Calculated properties

AlIn2N2P (Imm2)
functional: HSE
volume: 16.5 Å³/atom

MgNi2AuN (P4/mmm), As substitutional on N, 25% As doping
functional: PBEsol+DMFT
largest lasting moment of a d shell in the paramagnet: 0.124 μB
largest instantaneous moment of a d shell: 1.036 μB

niobium diphosphide (C2/m), (1 1 0) surface, t_film = 12.0 Å
functional: r²SCAN
mean distance to the nearest neighbour: 2.428 Å
distance between the film's outermost nuclei: 11.18 Å
shortest distance between two atoms: 2.172 Å

VWGeSi3 (Amm2)
functional: MACE-MPA-0 (machine-learned potential)
volume: 13.6 Å³/atom

ordered CdSe0.2Te0.8 (I-4m2)
functional: r²SCAN
lattice constant a: 4.587 Å
lattice constant c: 32.23 Å
density: 5.637 g/cm³
mean distance to the nearest neighbour: 2.791 Å
shortest distance between two atoms: 2.699 Å

iridium trifluoride (R-3c)
functional: r²SCAN+rVV10
remark: doubtful: it includes the strain energy of another functional's geometry
formation energy: -1.54 eV/atom
lab value: formation enthalpy -1013 kJ/mol for Ir2F6 (0 K)

Na4AgCuP2 (C2/m), Zn substitutional on Cu, sublattice concentration 1/4
functional: HSE
computed widest gap near the Fermi level: 0.997 eV
computed gap between filled and empty levels: 0.000 eV

CoPt3 (Pm-3m), Ti substitutional on Co, 11.1% Ti doping
functional: r²SCAN
density of states within about 0.4 eV of the Fermi level: 0.781 states/eV per atom
spin polarisation near the Fermi level: -14.57 %
net spin moment of the cell: 23.75 μB
largest spin moment on one atom: 2.240 μB

Sr2CuPAs (Cmc21)
functional: GGA-PBEsol
density of states within about 0.4 eV of the Fermi level: 0.525 states/eV per atom

tetradymite-type Sb2SeTe2, Au substitutional on Sb, sublattice concentration 1/14
functional: r²SCAN+rVV10
substitution energy: 1.18 eV

Sr2TcO4, (001)-oriented film, ~13 Å thick, outermost Sr replaced by Ca
functional: r²SCAN
density of states within about 0.2 eV of the Fermi level: 0.355 states/eV per atom

ZrTiPd2 (P4/mmm), (110) surface, 8.7 Å film
functional: LDA
remark: doubtful: it includes the strain energy of another functional's geometry
surface energy: 1.96 J/m2